DFT results

formula	space group	expt.	theory	result
Bi2Mo3O12	C2/c	Bi2Mo3O12 (P21/c): volume = 14.13 Å³/atom (296 K, diffraction)	DFT-r2SCAN	V/N 14.4 Å3/atom
Au$_{5}$Pd$_{6}$As	Immm, no. 71	-	DFT-HSE06	calculated bandgap energy 0.00 eV
Dion–Jacobson perovskite Nb$_{3}$Sr$_{2}$RbO$_{10}$	-	-	r²SCAN shifted to the HSE06 gap	long-wavelength refractive index 2.02; clamped-ion dielectric permittivity ε(∞) 4.09; real part of the complex refractive index at 589 nm 2.08; birefringence in the long-wavelength limit 0.042; birefringence at a wavelength of 589 nm 0.036; constringence 26
AsCl11	P-1	-	r²SCAN+rVV10 shifted to the HSE06 gap	long-wavelength refractive index 2.18; clamped-ion dielectric permittivity ε(∞) 4.75; real part of the complex refractive index at 589 nm 2.36; birefringence in the long-wavelength limit 0.786; birefringence at a wavelength of 589 nm 1.004; direct optical absorption onset E$_{onset}$ at 1 μm⁻¹ 2.62 eV
C11H11N3O2	P-1	-	r²SCAN+rVV10	mean Bader effective charge Q$_{B}$ of C 0.22 e; mean Bader effective charge Q$_{B}$ of H 0.08 e; mean Bader effective charge Q$_{B}$ of O -0.53 e; mean Bader effective charge Q$_{B}$ of N -0.76 e
Nb$_{3}$LaBa$_{3}$O$_{12}$	R3m, no. 160	-	DFT-r2SCAN	in-plane electron effective mass m*$_{ab}$ 1.4 m_0; electron effective mass along the c axis 23 m_0
In$_{5}$Co$_{2}$Y$_{4}$	P2/m, no. 10	-	DFT-r2SCAN	V/N 23.6 Å3/atom
Cu$_{2}$Pt$_{3}$Ti$_{2}$	C2/m, no. 12	-	DFT-r2SCAN	nearest-neighbour Cu–Cu distance 2.48 Å; nearest-neighbour Ti–Cu distance 2.58 Å; nearest-neighbour Ti–Pt distance 2.61 Å; nearest-neighbour Pt–Cu distance 2.63 Å